{"formula": "MgZnO2", "sg": "Fd-3m", "observed": "Mg0.5Zn0.5O (alloy): band gap = 4.5 eV (film, metastable solid solution)", "xc": "an optimally tuned hybrid with spin-orbit coupling", "calculated bandgap [eV]": 5.58}
{"formula": "MgZn4O5", "sg": "Pna21", "observed": "Zn0.8Mg0.2O (alloy, wurtzite, P63mc): optical gap = 3.75 eV (film, 300 K, nominal composition, Mg fraction 0.1725 by EDX, Tauc plot of absorption)", "xc": "HSE", "calculated bandgap [eV]": 2.97}
{"formula": "boron monoselenide (BSe)", "sg": "P63mc", "xc": "HSE06+D3", "calculated bandgap [eV]": 2.47}
{"formula": "NaVN2", "sg": "R32", "xc": "r²SCAN", "calculated bandgap [eV]": 1.15}
{"formula": "BiZr7W16O64", "sg": "P1", "xc": "HSE", "calculated bandgap [eV]": 2.50}
{"formula": "LiGdCu8Mg2Si4Te4Se12", "sg": "Pm", "xc": "HSE", "calculated bandgap [eV]": 1.79}
{"formula": "TiSnO3", "sg": "P6322", "observed": "TiSnO3 (R-3): band gap = 1.82 eV (powder, diffuse reflectance)", "xc": "HSE", "calculated bandgap [eV]": 1.69}
{"formula": "Li2MgAl4Te8", "sg": "C2", "xc": "r2SCAN+rVV10", "calculated bandgap [eV]": 2.36}
{"formula": "NaLuW (NaLuW2O8)", "sg": "I-4", "xc": "DD-r2SCANH with spin-orbit coupling", "calculated bandgap [eV]": 6.38}
{"formula": "Zr5Sn4", "sg": "P63/mcm", "xc": "r²SCAN", "calculated bandgap [eV]": 0.00}
{"formula": "Sr2NCl", "sg": "R-3m", "xc": "DD-r2SCANH with spin-orbit coupling", "calculated bandgap [eV]": 3.70}
{"formula": "NaLi3O2", "sg": "Ia-3", "xc": "HSE", "calculated bandgap [eV]": 5.48}
{"formula": "Hf2N2Te", "sg": "Immm", "xc": "HSE", "calculated bandgap [eV]": 1.52}
{"formula": "Cs5Y6CuSe12", "sg": "P321", "xc": "HSE", "calculated bandgap [eV]": 2.34}
{"formula": "CsSi", "sg": "I-42m", "xc": "r2SCAN+rVV10", "calculated bandgap [eV]": 1.50}
{"formula": "Ca4SnSe4S", "sg": "C2/m", "xc": "DD-r2SCANH with spin-orbit coupling", "calculated bandgap [eV]": 2.86}
{"formula": "Cu3Se2S", "sg": "Cmcm", "xc": "HSE", "calculated bandgap [eV]": 0.00}
{"formula": "Li4MgPd4Cu", "sg": "Cmmm", "xc": "GGA-PBEsol", "calculated bandgap [eV]": 0.00}
{"formula": "WSiO4", "sg": "Cmcm", "xc": "r2SCAN+U", "calculated bandgap [eV]": 1.59}
{"formula": "Hg2ReO5", "sg": "P21/c", "xc": "HSE", "calculated bandgap [eV]": 3.47}
{"formula": "zinc monoxide (ZnO)", "sg": "Pmmn", "observed": "ZnO (hexagonal, P63mc): band gap = 3.35 eV", "xc": "DD-r2SCANH with spin-orbit coupling", "calculated bandgap [eV]": 3.37}
{"formula": "PrBr2Cl", "sg": "P21/m", "xc": "r2SCAN+rVV10", "remark": "4f levels left out", "calculated bandgap [eV]": 4.00}
{"formula": "Ca4SiTe2", "sg": "I-42d", "xc": "r2SCANh", "calculated bandgap [eV]": 1.78}
{"formula": "scandium orthoaluminate perovskite", "xc": "DD-r2SCANH", "calculated bandgap [eV]": 7.71}